Simulation summary

- YVO4 (I41/amd): r2SCAN+D4 a 7.109 angstrom, c-axis lattice parameter 6.276 angstrom [observed: a = 7.12, c = 6.29 Å (zircon)]
- Mn2ZnAs2 (P-3m1): PBE+U (remark: in its own antiferromagnetic order) magnetic moment per atom 0.00 μ_B/atom
- tetragonal Pt2Si: r2SCANh average volume per atom 15.3 A^3/atom [observed: volume = 15.49 Å³/atom (diffraction)]
- spinel Cr2CdS4 (Fd-3m): r2SCAN a 10.291 angstrom [observed: a = 10.21 Å (spinel)]
- L12 Ni3Si: r2SCAN cohesive energy per atom 5.09 eV atom⁻¹
- spodumene (AlLiSi2O6): optB88-vdW a 9.566 angstrom, unit-cell parameter b 8.422 angstrom, c-axis lattice parameter 5.255 angstrom, crystallographic angle β 110.47 ° [observed: a = 5.22, b = 8.395, c = 9.099 Å (monoclinic pyroxene (alpha-spodumene), single crystal, 294 K, I2/a setting, single-crystal X-ray diffraction, on the paper's own axes)]
- cubic SiB6: vdW-DF2 incompressibility 139 GPa
- FeB-type TiSi: PET-OMat (a learned potential that was trained on PBE), at its own relaxed structure and not DFT's average volume per atom 14.9 A^3/atom
- SrNa2GeS4 (R3c): LDA computed E_gap 2.57 eV [observed: band gap = 3.8 eV (powder, optical absorption edge)]
- Lu (P63/mmc): revPBE incompressibility 44 GPa [observed: bulk modulus = 47.6 GPa (hcp)]
- rock-salt HfN (Fm-3m): r2SCAN+D4 enthalpy of formation -1.95 eV atom⁻¹ [observed: formation enthalpy = -369.4 kJ/mol (NaCl type)]
- Pb3BiP3O12 (Cc): vdW-DF2 average volume per atom 16.1 A^3/atom